Simulation summary

ordered RbMo0.5W0.5Cl6 in R-3m | TM | spin polarisation of the electronic states near the Fermi level: 75.15 % | maximum site-projected spin moment: 1.185 μB
Hf5Te4 in I4/m | LDA (VWN) | DOS within ~0.2 eV of EF: 0.561 states/eV per atom
C5H9NO6S in P-1, -1.5% uniaxial strain along [001] | r2SCAN+D3(BJ) (remark: doubtful) | reciprocal of the direction-averaged inverse hole effective mass: 4.503 m_0
MoCo5 in Cmmm | SevenNet-l3i5 (machine-learned potential) | arithmetic mean of the Voigt and Reuss shear moduli: 91.22 GPa | modulus of elasticity (Hill average): 240.8 GPa | νH: 0.320 | longitudinal acoustic velocity (polycrystalline average): 6.021 km s⁻¹ | isotropic aggregate VS: 3.100 km s⁻¹ | θD^el: 459.3 K
NaLi2Rh3Se6 in R-3 | HSE06 | ΔHf: -0.93 eV per atom
YTi2N3 in I4/mmm, -1% biaxial strain in the (001) plane | TM | strain energy Es: 4.267 meV atom⁻¹ | average in-plane stress (tensile positive): -5.578 GPa
CoPtNi in P3m1, +3% biaxial strain in the (11-20) plane | PET-OMat-S (machine-learned potential) | V/N: 13.3 Å3/atom
LuFeNO in P4/mmm | HSE06 | V/N: 12.1 Å3/atom
FeGa3 in P42/mnm | PET-OMat-S (machine-learned potential) | V/N: 16.1 Å3/atom; vs experiment: volume 16.07 Å³/atom (diffraction)
YAl in Cmcm | PBEsol+SOC | DOS within ~0.2 eV of EF: 1.180 states/eV per atom | ⟨vF⟩: 2.692 10⁵ m/s
C4H12F4O2Se2Sn2 in P-1 | B1WC | theoretical smallest valence-to-conduction band gap at the same k-point: 5.073 eV
MnCoBi3 in Cmmm | MACE-MPA-0 (machine-learned potential) | incompressibility: 44 GPa
Fe4ZnGaN2 in P-6m2 | PBEsol (remark: doubtful: it relaxed to a cell whose proportions differ from the given one's by over 8%) | DOS within ~0.2 eV of EF: 0.707 states/eV per atom | spin polarisation of the electronic states near the Fermi level: -27.71 % | arithmetic mean of the Voigt and Reuss shear moduli: 82.59 GPa | modulus of elasticity (Hill average): 216.5 GPa | c11: 308.5 GPa | c12: 137.8 GPa
Nb6MoPd in Cmmm, at 12 GPa | r²SCAN | DOS within ~0.2 eV of EF: 0.712 states/eV per atom
AuSn4InSb4 in P2, at 1.5 GPa | PBEsol | longest center-to-vertex distance in the Au coordination polyhedron: 2.914 angstrom | (V − V0)/V0: -2.375 %
Sc2PdPt in P4/mmm | PET-OMat-S (machine-learned potential) | arithmetic mean of the Voigt and Reuss shear moduli: 38.60 GPa | modulus of elasticity (Hill average): 104.7 GPa | c11: 158.6 GPa | c12: 104.3 GPa | c13: 103.1 GPa | c33: 155.2 GPa
Sc3S in R-3c | r²SCAN | ΔHf: -0.97 eV per atom
Pd4Mg3Al in Im-3m | TPSS | DOS within ~0.4 eV of EF: 0.373 states/eV per atom
MnFe2Al3 in Cmmm | PBEsol+SOC | net magnetization: 0.53 Bohr magnetons per atom
TiSn3SSe7 in Pm, -1.6% biaxial strain in the (001) plane | r2SCAN+D3(BJ) | lattice parameter a: 6.440 angstrom | unit cell dimension b: 3.689 angstrom | c: 12.40 angstrom | crystallographic density Dx: 5.575 g/cc | average distance from each atom to its closest neighbor: 2.608 angstrom | shortest Ti–neighbor distance in the first coordination shell: 2.404 angstrom
ordered Sn0.4Si0.2Ge0.4 in R3m | TM | DOS within ~0.2 eV of EF: 0.108 states/eV per atom
Sc2CrAu9 in P4/mmm | PBEsol | DOS within ~0.4 eV of EF: 0.635 states/eV per atom | spin polarisation of the electronic states near the Fermi level: 3.96 % | maximum site-projected spin moment: 3.730 μB
Co2Ni3 in I4/mmm, on the lattice of Rh2Ni3 | MN15-L | DOS within ~0.2 eV of EF: 1.102 states/eV per atom | spin polarisation of the electronic states near the Fermi level: -75.39 % | maximum site-projected spin moment: 2.201 μB
CaCuOS in P63mc | TM | ΔHf: -1.48 eV per atom